Calculated properties

formula, symmetry, case, observed, theory, remark, result
BiAl3AsSb(11-20) surface, No. 156, 6.4 Å slab, -, r²SCAN, -, EA 4.78 eV
romarchite (tin monoxide), -, -, "formation enthalpy = -285.8 kJ/mol (298 K, Barin thermochemical tables)", DFT-LDA, doubtful: it includes the strain energy of another functional's geometry, formation energy from the elements -1.57 eV atom⁻¹
MnMg4O5, No. 166, "neutral V_{Mg} center (site 1 of 2), 40-atom supercell, referenced to the pure elements", -, GGA-PBE, -, formation enthalpy 3.53 eV
ditantalum boride (Ta2B), No. 60, "(001) surface plane, 8.4 Å slab", -, GGA-PBE, doubtful: it includes the strain energy of another functional's geometry, surface energy σ 3.24 J m⁻²
CoMg2, No. 180, -, -, GGA-PBEsol, -, D(E) averaged from about 0.4 eV below to about 0.4 eV above E_F 0.640 states/eV per atom; spin polarization near the Fermi level -30.61 %; largest on-site spin moment 1.129 μ_B
Mg2SnGeO6, R3, "In substituting for Ge, 1 in 4", -, GGA-PBEsol, -, calculated widest DOS gap near the Fermi level E_F 2.852 eV; calculated electronic gap between occupied and empty levels 0.000 eV
TiGe2O6, C2, "(001) surface, 11.6 Å film", -, revPBE, -, EA 4.60 eV
GaInSeTe, No. 160, "two-dimensional crystal, 3 ML", -, PBE+D3(BJ), doubtful, ionisation energy 4.74 eV
MoMnN2(11-20) surface, No. 194, 4.2 Å slab, -, MACE-MPA-0 (machine-learned potential), -, surface energy σ 1.96 J m⁻²
FeNiB2, Pmn21, "(100) surface, 9.2 Å film", -, DFT-LDA, doubtful, vacuum work function 5.30 eV
GeSi5, Imm2, "(100) surface, 3.9 Å film, hydrogen-capped", -, PET-OMAD-S (machine-learned potential), -, surface energy γ relative to the bulk crystal and gas-phase H2 0.163 J m⁻²
InGaS3, R3c, "(11-20) surface, 9.5 Å film", -, GGA-PBE, -, EA 5.27 eV
Nb2Ta, No. 69, -, -, GGA-PBE, -, D(E) averaged from about 0.2 eV below to about 0.2 eV above E_F 1.458 states/eV per atom; mean Fermi speed 4.645 10⁵ m/s
nickel tungstate (NiWO4), No. 13, "(001) surface plane, 7.4 Å slab", -, LAK, -, EA 6.08 eV
tetragonal tungsten disilicide(110) surface, -, 13.6 Å slab, -, GGA-PBE, -, D(E) averaged from about 0.2 eV below to about 0.2 eV above E_F 0.444 states/eV per atom
Ga3Pt2(0001) surface, No. 164, 15.7 Å slab, -, GGA-PBEsol, -, surface energy σ 1.27 J m⁻²
GeSb2Se2Te2, No. 160, -, -, rev-vdW-DF2, -, volume per atom 28.5 Å3/atom
dizirconium silicide (Zr2Si), No. 140, "(101) surface plane, 8.2 Å slab", -, DFT-LDA, -, vacuum work function 3.58 eV
ZnYAsO, No. 129, -, band gap = 1.9 eV (optical), DFT-LDA, -, calculated smallest direct gap 1.176 eV
Sn2Hf2SeS3Te4, -, two-dimensional crystal, -, GGA-PBEsol, -, vacuum work function 5.58 eV
Cu5Ni2(11-20) surface, No. 166, 3.8 Å slab, -, PET-OMat-S (machine-learned potential), -, surface energy σ 1.96 J m⁻²
delta-WN, P-6m2, "(11-20) surface, 8.5 Å film", -, PET-OMAD-S (machine-learned potential), -, surface energy σ 1.86 J m⁻²
rhombohedral antimony(0001) surface, -, 18.4 Å slab, "Sb (rhombohedral, R-3m): work function = 4.55 eV", DFT-LDA, "doubtful: the k-mesh, or the interpolation on it, may be too coarse", vacuum work function 4.52 eV
AlGa4P2As3(100) surface, No. 119, 7.9 Å slab, -, GGA-PBE, -, ionisation energy 5.15 eV
strontium iodide (SrI2), No. 62, "(100) surface plane, 18.9 Å slab", -, MACE-MPA-0 (machine-learned potential), -, surface energy σ 0.06 J m⁻²
YSc3In4Al4N12, P3m1, -, -, GGA-PBEsol, -, formation energy from the elements -0.93 eV atom⁻¹
ZnMgO2, No. 156, -, -, rigid-ion Morse (force field), -, volume per atom 11.8 Å3/atom
Ta3Nb4VC6N2, Cm, -, -, r²SCAN+SOC, doubtful: it includes the strain energy of another functional's geometry, formation energy from the elements -0.52 eV atom⁻¹
Sn3PtS3Se3Te2, Pm, -, -, MACE-MPA-0 (machine-learned potential), doubtful: it relaxed to a cell whose proportions differ from the given one's by over 8%, volume per atom 29.0 Å3/atom
Ga5As4Sb, R3m, -, -, GGA-PBE, -, volume per atom 25.0 Å3/atom
zirconium diboride (ZrB2), -, "(11-20)-oriented slab, ~9 Å thick", -, PW91, -, D(E) averaged from about 0.2 eV below to about 0.2 eV above E_F 0.435 states/eV per atom
Ga2PSb(100) surface, No. 31, 8.3 Å slab, -, PBE+D3, doubtful: it includes the strain energy of another functional's geometry, surface energy σ 0.53 J m⁻²